First-principles data

manganese gallium nitride (Cmcm, orthorhombic) was studied in r2SCAN meta-GGA, where its bulk modulus equals 107 GPa.
W2HfO6 (P21/c, monoclinic) was studied in r²SCAN+rVV10, where its formation enthalpy equals -2.69 eV/atom.
Within r2SCAN meta-GGA, InAg3GeO5 (Cm, monoclinic) is found to have a ρ of 7.32 g/cm³, an energy above the convex hull of competing phases of 49 meV atom⁻¹ and a cohesive energy E_c of 3.95 eV/atom.
VOsSn2Na4O12 (P-1, triclinic) was studied in r2SCAN meta-GGA, where its calculated band gap E_g equals 0.06 eV.
Within HSE06 hybrid DFT, triclinic WO3 (P-1) is found to have a calculated band gap E_g of 2.99 eV. In experiments on it, the band gap is 2.75 eV (triclinic delta).
W4Ti3C5 (R-3m, rhombohedral) was studied in HSE06 hybrid DFT, where its Heyd–Scuseria–Ernzerhof (HSE06) bulk modulus B equals 324 GPa, its G_HSE06 equals 163 GPa and its Young's modulus calculated with HSE06 equals 419 GPa.
RaCsAs (F-43m, cubic) was studied in HSE06 hybrid DFT, where its calculated band gap E_g equals 0.89 eV.
the (111) ordered Sn0.5Ge0.5 surface (C2/m, monoclinic) was studied in r2SCAN meta-GGA, where its surface energy equals 0.84 J/m².
ScBN2 (I-42d, tetragonal) was studied in HSE06 hybrid DFT, where its calculated E_g^dir equals 2.47 eV.
Within r²SCAN+rVV10, CoCr2VAs3 (C2/m, monoclinic) is found to have a volume of 15.2 A^3/atom.
Within r²SCAN+U, Fe2NiF8 (C2, monoclinic) is found to have a magnetic moment per atom of 0.00 μB/atom.
SnZnBaSe4 (P31, trigonal) was studied in r2SCAN meta-GGA, where its volume equals 30.8 A^3/atom.
Ag2TeO2 (Pc, monoclinic) was studied in r²SCAN+rVV10, where its formation enthalpy equals -0.61 eV/atom.
TaCrN2 (R3m, rhombohedral) was studied in r2SCAN meta-GGA, where its G-modulus equals 215 GPa and its Young modulus equals 525 GPa.
Ni2BaSiO6 (P-6m2, hexagonal) was studied in r²SCAN+U, where its ρ equals 4.98 g/cm³, its energy above the convex hull of competing phases equals 48 meV atom⁻¹ and its D(E_F) equals 0.07 per eV per atom.
Within r2SCAN meta-GGA, the (100) CoNi3O4 surface (Cmmm, orthorhombic) is found to have a surface energy of 1.07 J/m².
Al2Ba2Te5 (Pc, monoclinic) was studied in r2SCAN meta-GGA, where its formation enthalpy equals -1.27 eV/atom.
Zn3GeO5 (P21, monoclinic) was studied in r2SCAN meta-GGA, where its formation enthalpy equals -1.69 eV/atom.
Within r²SCAN+rVV10, RhSb (P63/mmc, hexagonal) (without spin polarization) is found to have a volume of 19.0 A^3/atom. In the lab, RhSb (Pnma) shows a volume of 18.23 Å³/atom (diffraction).
Within HSE06 hybrid DFT, ordered Cs0.25K0.5Li0.25Ge0.5Si0.5 (Pnma, orthorhombic) is found to have a calculated band gap E_g of 1.91 eV.
Within r²SCAN+rVV10, HfSe (Pnma) is found to have a formation enthalpy of -1.27 eV/atom.
copper(II) metasilicate (C2/c, monoclinic) was studied in r²SCAN+U (remark: not an altermagnet), where its spin polarisation of the current along its most favourable direction equals 0.00 %, its largest altermagnetic band splitting equals 0.00 eV and its average altermagnetic (AM) splitting of opposite-spin bands equals 0.000 eV.
hauerite (manganese disulphide) was studied in r²SCAN+rVV10, where its bulk modulus equals 68 GPa. Experimentally, it has a bulk modulus of 76 GPa (hauerite, powder, isothermal, static compression).
Within r²SCAN+rVV10, HgZn2O3 (Pc) is found to have a ρ of 8.13 g/cm³, an energy above the convex hull of competing phases of 20 meV atom⁻¹ and a cohesive energy E_c of 3.35 eV/atom.